cubic BAs (F-43m) | rVV10 | volume: 14.1 Å³/atom [experiment: volume = 13.63 Å³/atom (diffraction)]
LiOH (R3m) | SevenNet-l3i5 (machine-learned potential) | volume: 8.2 Å³/atom [experiment: LiOH (P4/nmm): volume = 9.08 Å³/atom (diffraction)]
In2 Mg2 Nd5 Ni2 (Pbam, #55) | GGA-PBE | volume: 25.8 Å³/atom
Cd5 O6 Sn1 (P31m, #157) | MACE-MPA-0 (machine-learned potential) | volume: 17.4 Å³/atom
Ge1 Te4 Zr1 (Cmc2₁, #36) | PBE+D3(BJ) | volume: 28.1 Å³/atom [experiment: volume = 29.04 Å³/atom (150 K, diffraction)]
Cd3STe2 (I-4m2), -1% biaxial strain in the (100) plane | r²SCAN | volume: 31.4 Å³/atom
Cu1 Ni1 Sc2 V2 (P4/mmm, #123) | GGA-PBEsol | volume: 15.0 Å³/atom
Br1 Cs1 I2 Pb1 (P4/mmm, #123), at 2 GPa | GGA-PBEsol | volume: 42.2 Å³/atom [experiment: Br1 Cs1 I2 Pb1 (P21/m) at ambient pressure: volume = 48.16 Å³/atom (295 K, diffraction)]
scandium tantalate (Cmc2₁, #36), -1.2% uniaxial strain along [100] | GGA-PBE | volume: 13.0 Å³/atom
In4 N5 Y1 (I4/m, #87), +0.75% biaxial strain in the (001) plane | GGA-PBEsol | volume: 13.1 Å³/atom
Co3NiCu3Hg (P-6m2) | GGA-PBEsol | volume: 12.0 Å³/atom
ordered Zr₀.₅Ti₀.₅S₂ (P4/nbm, #125) | CHGNet 0.3.0 (machine-learned potential) | volume: 19.6 Å³/atom
Mo1 O9 W2 (Cmmm, #65), -1.5% uniaxial strain along [001] | r²SCAN | volume: 14.7 Å³/atom
cubic perovskite cesium lead tribromide, +1% uniaxial strain along [110] | GGA-PBE | volume: 43.5 Å³/atom [experiment: unstrained CsPbBr3 (Pm-3m): volume = 40.45 Å³/atom (diffraction)]
Na1 Pb1 (Pm3̄m, #221) | PET-OMat-S (machine-learned potential) | volume: 28.7 Å³/atom [experiment: Na1 Pb1 (I41/acd): volume = 31.04 Å³/atom (diffraction)]
ordered In₀.₅Al₀.₅Sb (P3m1, #156) | GGA-PBEsol | volume: 31.6 Å³/atom
Pb4 Se5 Sn1 (I4/mmm, #139) | LAK | volume: 31.0 Å³/atom
RbMnAs3O9 (P-6c2) | PBE+U | volume: 17.1 Å³/atom
tetragonal PTO | GGA-PBE | volume: 14.1 Å³/atom [experiment: volume = 12.68 Å³/atom (298 K, diffraction)]
TiO2 (P3221) | SevenNet-l3i5 (machine-learned potential) | volume: 20.2 Å³/atom [experiment: TiO2 (P42/mnm): volume = 10.41 Å³/atom (diffraction)]
Mo1 N2 Zr1 (P6̄m2, #187) | GGA-PBEsol | volume: 10.7 Å³/atom
LaCuPCl (R3m) | PET-MAD-S 1.6 (machine-learned potential) | volume: 31.8 Å³/atom
Al1 Ga1 In2 S6 (P6̄m2, #187) | GGA-PBEsol | volume: 20.6 Å³/atom
MoPt2-type VNi₂, +2% uniaxial strain along [100] | PET-OMAD-S (machine-learned potential) | volume: 11.1 Å³/atom [experiment: unstrained VNi2 (Immm): volume = 11.57 Å³/atom (diffraction)]